LaMnRuO6 [P312]
functional: DFT-r2SCAN
V/N: 12.8 Å³ per atom

ScNi4B [P6/mmm]
functional: DFT-r2SCAN
V/N: 11.4 Å³ per atom

wurtzite MnO
functional: r²SCAN+U
V/N: 13.3 Å³ per atom
experimental value: volume = 13.26 Å³/atom (diffraction)

Cs<sub>3</sub>MoO<sub>3</sub>F<sub>3</sub> [R3]
functional: DFT-r2SCAN
V/N: 21.6 Å³ per atom

LaMnSiF [P4/nmm]
functional: DFT-r2SCAN
V/N: 18.3 Å³ per atom

potassium cobalt oxide KCoO<sub>2</sub> [I-42d]
functional: r²SCAN+U
V/N: 14.8 Å³ per atom
experimental value: KCoO2 (P4/nmm): volume = 14.36 Å³/atom (diffraction)

CrNi3Cu2Al4 [P4/mmm]
functional: DFT-r2SCAN
V/N: 12.3 Å³ per atom

BaSrB<sub>2</sub>O<sub>5</sub> [I4/mcm]
functional: DFT-r2SCAN
V/N: 12.7 Å³ per atom

manganese chloride MnCl [Pm-3m]
functional: r²SCANh
V/N: 17.0 Å³ per atom

Hf<sub>2</sub>BP [P6<sub>3</sub>/mmc]
functional: DFT-r2SCAN
V/N: 16.1 Å³ per atom

La<sub>2</sub>Mn<sub>2</sub>O<sub>3</sub>Se<sub>2</sub> [I4/mmm]
functional: DFT-r2SCAN
V/N: 18.0 Å³ per atom

ordered MnAs<sub>0.5</sub>P<sub>0.5</sub> [Pmmn]
functional: DFT-r2SCAN
V/N: 15.9 Å³ per atom

potassium manganese chloride KMnCl<sub>3</sub> [Pm-3m]
functional: r²SCAN+U
V/N: 25.4 Å³ per atom

Be3Co2S5 [I-4m2]
functional: DFT-r2SCAN
V/N: 15.8 Å³ per atom

ScMnAsO [P4/nmm]
functional: r²SCAN+rVV10
V/N: 19.1 Å³ per atom

sodium iron oxide NaFeO<sub>2</sub> [I-42d]
functional: DFT-r2SCAN
V/N: 13.3 Å³ per atom
experimental value: NaFeO2 (Pna21): volume = 13.60 Å³/atom (diffraction)